According to r2SCANh, Ta6BaO16 (space group Amm2) has an E_form of -3.17 eV atom⁻¹.
At the r2SCAN+U level, FeMn7NO17 (space group P1) shows an E_form of -1.64 eV atom⁻¹.
According to r2SCAN, OsO2 (space group P42/mnm) has an E_form of -1.05 eV atom⁻¹. In the lab, it shows a formation enthalpy of -295.8 kJ/mol, or -1.022 eV/atom (298.15 K, solid-electrolyte emf with DSC heat capacity).
At the r2SCAN level, AlGa4Ir3 (space group P-4n2) shows an E_form of -0.59 eV atom⁻¹.
According to r2SCAN+rVV10, WBSe3 (space group R-3m) has an E_form of -0.46 eV atom⁻¹.
At the HSE06 level, AlZnON (space group Pmc21) shows an E_form of -1.58 eV atom⁻¹.
At the r2SCAN level, Ti2Mg6ScLiC (space group P3m1) shows an E_form of -0.19 eV atom⁻¹.
According to HSEsol, rock-salt GeSe has an E_form of -0.18 eV atom⁻¹. Experiment gives GeSe (Pnma) a formation enthalpy of -50.3 kJ/mol, or -0.261 eV/atom (298.15 K, fluorine combustion calorimetry).
According to r2SCAN+rVV10, PdRb6Ge4Cl24 (space group Cm) has an E_form of -1.52 eV atom⁻¹.
At the r2SCAN+U level, WVO4 (space group I41md) shows an E_form of -2.31 eV atom⁻¹.
According to r2SCAN, Ag2Pd2Li (space group P63/mmc) has an E_form of -0.18 eV atom⁻¹.
According to r2SCAN, RhCoFe4 (space group P3m1) has an E_form of -0.16 eV atom⁻¹.
According to r2SCAN, YBC5 (space group Amm2) has an E_form of -0.19 eV atom⁻¹.
According to r2SCAN+U, K7Ba5Cu7O12 (space group Amm2) has an E_form of -1.69 eV atom⁻¹.
According to r2SCAN, Ba6Gd2W3O18 (space group R-3) has an E_form of -3.10 eV atom⁻¹.
According to r2SCANh, LuRb3Ge2O7 (space group P63/mmc) has an E_form of -2.33 eV atom⁻¹.
At the r2SCAN level, CsZr4O16As3 (space group P-42m) shows an E_form of -2.58 eV atom⁻¹.
According to HSE06, LaSbO4 (space group P21/c) has an E_form of -2.42 eV atom⁻¹.
According to r2SCAN+rVV10, ZnHgGeS4 (space group I-4) has an E_form of -0.51 eV atom⁻¹.
According to r2SCAN, ThCr2Si2-type Co2RbSe2 has an E_form of -0.60 eV atom⁻¹.
At the r2SCAN level, Y2Ti3O9 (space group Pnma) shows an E_form of -3.53 eV atom⁻¹.
At the r2SCAN+rVV10 level, BiSbSe3 (space group P2/m) shows an E_form of -0.35 eV atom⁻¹.
At the r2SCAN level, In2SnSe3 (space group P3m1) shows an E_form of -0.50 eV atom⁻¹.
At the r2SCAN+rVV10 level, B3AsSe2 (space group R3m) shows an E_form of -0.15 eV atom⁻¹.
At the r2SCAN+rVV10 level, Bi3Li (space group P4/mmm) shows an E_form of -0.17 eV atom⁻¹.
According to HSE06, Al2InAuPd2Ti3Li2 (space group Imm2) has an E_form of -0.56 eV atom⁻¹.
At the r2SCAN+rVV10 level, KRbSi6As6 (space group Pm) shows an E_form of -0.30 eV atom⁻¹.
At the r2SCAN level, Nb2O5 (space group P21/c) shows an E_form of -2.86 eV atom⁻¹. Experimentally, Nb2O5 (high-temperature form, P2/m) has a formation enthalpy of -454 kcal/mol (298 K).
At the r2SCAN+rVV10 level, Sn2Au2Si3P6 (space group I-42m) shows an E_form of -0.16 eV atom⁻¹.
At the r2SCAN level, La2ZnO2 (space group I4/mmm) shows an E_form of -2.49 eV atom⁻¹.
At the PBEsol level, GaZnCo4FeSc (space group I41md) shows an E_form of -0.23 eV atom⁻¹.
At the r2SCAN+rVV10 level, PtRb2As2 (space group Cmcm) shows an E_form of -0.41 eV atom⁻¹.